DFT results

According to HSEsol, clinopyroxene magnesium metagermanate (No. 15) has a calculated smallest valence-to-conduction band gap at the same k-point of 4.344 eV. As measured, MgGeO3 (Pbca) has an optical gap of 5.68 eV (polycrystal, 295 K, diffuse reflectance). According to DFT (r2SCAN), a trichromium silicide(1 1 0) slab (No. 225) (d_slab = 6.0 Å) (remark: doubtful: it includes the strain energy of another functional's geometry) has a surface energy per unit area of 2.2 J m-2. According to DFT (PBE), Sb substituting for Cd (site 1 of 4) in Cd4Se3Te (Cm) (6.25% Sb) has a unit-cell edge length a of 16.59 Å, a b-axis lattice constant of 4.483 Å, a c of 7.766 Å, an average distance from the impurity site to the 4 nearest atoms of 2.908 Å and a ΔV_atom/V_atom of 1.794 %. According to DFT (PBE), Sn substituting for Nb in rock-salt NbC (Fm-3m) (12.5% Sn) has a density of states within about 0.4 eV of the Fermi energy of 0.430 states/eV per atom. According to DFT (PBE), neutral W on the Ta site (W_Ta) (site 2 of 2) in WTa₂C₃ (No. 11) (simulation box of 24 atoms) has a density of states within about 0.4 eV of the Fermi energy of 0.393 states/eV per atom. According to DFT (PBEsol), Sc3Al2N5 (C2/m) has a bulk modulus B_0 of 221 GPa. According to LAK, an Al₃PAs₂(0 1 0) slab (No. 44) (d_slab = 6.0 Å) has an E_vac − E_CBM of 4.9 eV. According to DFT (r2SCAN), a sheet of WSSe (No. 156) (1-layer-thick film) (remark: doubtful) has an E_vac − E_CBM of 4.0 eV. At the MS2 level, a substitutional Se impurity at the As site (Se_As) in Y₂Ca₂CAs₂ (No. 187) (25% Se-doped) (remark: doubtful) shows a density of states within about 0.4 eV of the Fermi energy of 0.290 states/eV per atom. At the DFT (PBE) level, Si₃C₂Ge (No. 5) (remark: doubtful: it includes the strain energy of another functional's geometry) shows a ΔH_f of 0.1 eV/atom. At the DFT (PBE) level, a cubic boron monoarsenide(1 1 0) slab (No. 216) (d_slab = 20.4 Å) shows an E_vac − E_CBM of 4.7 eV. According to PET-OMat-S (machine-learned potential), a neutral Ge vacancy (V_Ge) (next to 4 Si) in Ge₃Si₂ (No. 166) (germanium-rich, 30 atoms/cell) has a ΔE_f of 3.4 eV. At the DFT (PBEsol) level, a (001) film of CrP (about 9 Å thick, with Sb for the outermost P) shows a density of states within about 0.2 eV of the Fermi energy of 0.821 states/eV per atom, a DOS spin polarization near E_F of 4.30 % and a maximum local spin moment of 1.959 μB. According to DFT (PBE), WMo2Ge4Si2 (C2/m) has a density of states within about 0.2 eV of the Fermi energy of 0.161 states/eV per atom. According to DFT-LDA, a sheet of rhombohedral tungsten(IV) sulfide (2L) has a calculated smallest valence-to-conduction band gap at the same k-point of 1.768 eV. In the lab, bulk WS2 (3R, R3m) shows a smallest direct gap of 2.06 eV (77 K, A exciton transition energy, exciton binding not added). According to vdW-DF2, a sheet of epsilon-indium(II) selenide (1-layer-thick film) has a directionally averaged hole effective mass (harmonic mean) of 4.037 m_e. According to DFT-LDA, a sheet of Hf4ZrSe10 (C2/m) (1 layer) (remark: doubtful: it includes the strain energy of another functional's geometry) has a ΔH_f of -1.3 eV/atom. According to DFT (r2SCAN), Nb₂AgLiN₃F₃ (No. 5) has a ΔH_f of -1.7 eV/atom. According to DFT (PBEsol), CoNiAl5 (Cm) has an atomic volume of 14 A^3/atom. At the MACE-MPA-0 (machine-learned potential) level, NiPdSi₂ (No. 31) shows a ΔH_f of -0.5 eV/atom. At the AM05 level, Ni₃PtCo₃Fe (No. 99) shows a calculated bandgap energy of 0.0 eV. At the DFT (r2SCAN) level, a substitutional Ga impurity at the Zn site (Ga_Zn) in ZnNaAs (No. 129) (1 out of 8) (remark: doubtful) shows a substitution energy E_sub of 0.8 eV. According to DFT-LDA, the (100) surface of CoPd3Ni2 (C2/m) (19.2 Å film) has a work function φ of 5.4 eV. At the PET-OMat-S (machine-learned potential) level, I substituting for Se (next to 3 Mo) in TaMoSe4 (P-6m2) (1 in 16) (remark: doubtful: it includes the strain energy of another functional's geometry) shows a substitution energy E_sub of 1.2 eV. According to GFN1-xTB (tight binding), a sheet of B₄P₃N has a largest normal-mode wavenumber at the simulation cell's Brillouin-zone center of 1073 cm^-1. At the DFT (PBEsol) level, a neutral As-on-Sb antisite (next to 4 Ga) in Ga2AlAsSb2 (Imm2) (30-atom cell) shows an average outward relaxation of the first-neighbor shell around the defect of -0.136 Å and a maximum host-atom displacement of 0.148 Å. At the DFT (r2SCAN) level, a (1 0 0)-oriented surface of cassiterite (tin(IV) oxide) (d_slab = 12.1 Å) shows a VBM depth below vacuum of 8.4 eV. In experiments on SnO2 (P42/mnm), the ionisation energy is 8.6 eV. At the DFT (PBE) level, a neutral Zr interstitial in HfZrN2F2 (P-4m2) (24-atom cell) shows a calculated width of the largest electronic gap close to E_F of 1.751 eV and a calculated highest occupied to lowest unoccupied eigenvalue gap of 1.293 eV. According to PET-OMAD-S (machine-learned potential), NiAs-type PtSb has a ΔH_f of -0.4 eV/atom. When it is measured, the formation enthalpy is -105 kJ/mol (298.15 K, direct synthesis calorimetry). At the revPBE level, CaF2-type cobalt disilicide shows a density of states within about 0.4 eV of the Fermi energy of 0.363 states/eV per atom. At the DFT (r2SCAN) level, BaSrZrTiO6 (Pmmm) shows an atomic volume of 13 A^3/atom. According to LAK, a substitutional Si impurity at the Al site (Si_Al) (next to 4 Ag and 8 Al) in Al₃Ag (No. 123) (doped with 8.33% silicon and biaxially strained by -1% in the (001) plane) has a density of states within about 0.4 eV of the Fermi energy of 0.335 states/eV per atom.